Computed values

formula	symmetry	case	method	volume [Å³ per atom]	observed
ordered CdS0.5Se0.5	R-3m, rhombohedral	-	DFT-PBE	22.6	-
CaF2-type NiSi2	-	-	DFT-PBE	13.5	volume = 13.17 Å³/atom (diffraction)
LaReZn2	P4/mmm, tetragonal	-	PET-OMat-S (machine-learned potential)	19.1	-
Sn8SiC	Imm2	-	DFT (LDA)	27.4	-
AlP	R-3m, rhombohedral	-	GFN1-xTB (tight binding)	22.8	-
YHf2Nb	Pmm2, orthorhombic	-	DFT (r2SCAN)	23.1	-
GeSb2Se4	R3m, rhombohedral	-	rev-vdW-DF2	26.0	-
LaMoP3	Ama2	at 4 GPa	DFT-PBEsol	18.4	-
Ca2Cd2AlAs	P-6	+1% biaxial strain in the (0001) plane	PET-OMat-S (machine-learned potential)	24.6	-
PtAg5	P-3m1	-	EAM (force field)	16.4	-
Ba2FeSnO6	P4/mmm, tetragonal	-2.25% strain applied along the [001] axis	PET-OMat-S (machine-learned potential)	13.8	-
AgWO3	Pm-3m, cubic	-	PET-MAD-S 1.6 (machine-learned potential)	11.8	-
NbMoCSi	Pmn21, orthorhombic	-	DFT (r2SCAN)	13.2	-
β-MoGe2	-	-	DFT-PBEsol	15.0	MoGe2 (Pnma): volume = 15.65 Å³/atom (diffraction)
IrMoO5	Amm2, orthorhombic	(001)-plane biaxial strain: +3.6%	DFT (r2SCAN)	13.8	-
K2HgO2	I4/mmm	-2% biaxial strain in the (110) plane	CHGNet 0.3.0 (machine-learned potential)	22.3	unstrained K2HgO2 (I4/mmm): volume = 21.42 Å³/atom (diffraction)
Hg2O	Pn-3m, cubic	-	DFT (LDA)	21.8	-
YSc4N5	R-3m	-0.8% biaxial strain in the (10-10) plane	PET-MAD-S 1.6 (machine-learned potential)	11.8	-
B1 YSe	-	(001)-plane biaxial strain: -2%	r2SCAN+rVV10	22.8	unstrained YSe (Fm-3m): volume = 23.76 Å³/atom (diffraction)
AlCu	Pmmn, orthorhombic	-	PET-OMat-S (machine-learned potential)	13.6	AlCu (C2/m): volume = 14.03 Å³/atom (diffraction)
wurtzite CdS	-	-	DFT-PBEsol	24.8	volume = 25.12 Å³/atom (diffraction)
LaCo3B4O12	R32, rhombohedral	(0001)-plane biaxial strain: +2%	DFT-PBEsol	9.4	-
ordered Zr0.5Hf0.5Cu	Pmma, orthorhombic	at a pressure of 4 GPa	MACE-MPA-0 (machine-learned potential)	16.9	-
fcc Cu	-	-	DFT-PBEsol	11.3	volume = 11.83 Å³/atom (diffraction)
Cd2SO	P4/mmm, tetragonal	-	DFT (r2SCAN)	16.8	-
Ge5Si	P3m1	-2% biaxial strain in the (0001) plane	GFN1-xTB (tight binding)	23.3	-
Al2Ge2O5	P-3m1	-	rev-vdW-DF2	11.2	-
HfNbO4	P-4m2, tetragonal	(001)-plane biaxial strain: -2%	PET-MAD-S 1.6 (machine-learned potential)	10.5	-
InGaPAs	R3m, rhombohedral	-	PET-OMat-S (machine-learned potential)	25.1	-
ZnSe	P63mc	-	PBE+D3	22.9	ZnSe (F-43m): volume = 22.55 Å³/atom (diffraction)
calcite-type ZnCO3	-	-	DFT-PBEsol	9.3	volume = 9.39 Å³/atom (diffraction)
W5Mo2	Fmmm	-	EAM (force field)	15.8	-